GGA-PBEsol gives Ru9MoTi2 (P-3m1) an electronic density of states near the Fermi level (within about 0.4 eV) of 1.143 states/eV per atom, a Hill-averaged shear modulus GH of 134.0 GPa, an isotropic Young's modulus in the Voigt–Reuss–Hill (VRH) scheme of 348.4 GPa, a single-crystal elastic constant C11 of 500.1 GPa, a single-crystal elastic constant C12 of 205.3 GPa and a single-crystal elastic constant C13 of 169.5 GPa.
GGA-PBEsol predicts that Mo2CrK3O6 (C2/m) (remark: not the ground state) has a V/N of 11.9 Å3/atom.
Stillinger-Weber (force field) predicts that Zn3CdTe2S2 (Amm2) has a S-wave velocity of the polycrystalline material of 2.472 km/s and a θD from the mean sound velocity of 280.9 K.
PET-MAD-S 1.6 (machine-learned potential) gives LiNbO3 (P-1) a V/N of 12.2 Å3/atom. In experiments on LiNbO3 (R3c), the volume is 10.61 Å³/atom (293 K, diffraction).
r²SCAN predicts that LaYSi2 (Pmc21) has an electronic density of states near the Fermi level (within about 0.2 eV) of 0.614 states/eV per atom.
GGA-PBEsol gives Ga3NP2 (Pmm2) (remark: without LO-TO splitting) a highest Γ-point phonon frequency of 581 cm-1.
GGA-PBEsol gives ZrV5Ga2N2 (Amm2) an electronic density of states near the Fermi level (within about 0.2 eV) of 0.805 states/eV per atom.
PET-OMAD-S (machine-learned potential) predicts that MoHf2SiC4 (P3m1) has a bulk modulus of 179 GPa.